rhombohedral LaCd2SbO6 [R3]; DFT-r2SCAN; mean atomic volume 14.1 Å³/atom
rhombohedral ordered Cs0.5Rb0.5GeBr3 [R3]; DFT-r2SCAN; mean atomic volume 36.5 Å³/atom
orthorhombic V2C; DFT-r2SCAN; mean atomic volume 10.8 Å³/atom [lab value: volume = 10.99 Å³/atom (diffraction)]
hexagonal ThP3 [P6_3/mmc]; DFT-r2SCAN; mean atomic volume 21.1 Å³/atom
trigonal Li5NiCuSi2 [P3m1]; DFT-r2SCAN; mean atomic volume 13.7 Å³/atom
monoclinic Hf4ON4 [Cm]; r2SCAN+rVV10; mean atomic volume 12.5 Å³/atom
cubic RbAgTe [P2_13]; vdW-DF-cx; mean atomic volume 35.0 Å³/atom
hexagonal HfAuGa [P6_3mc]; DFT-r2SCAN; mean atomic volume 18.2 Å³/atom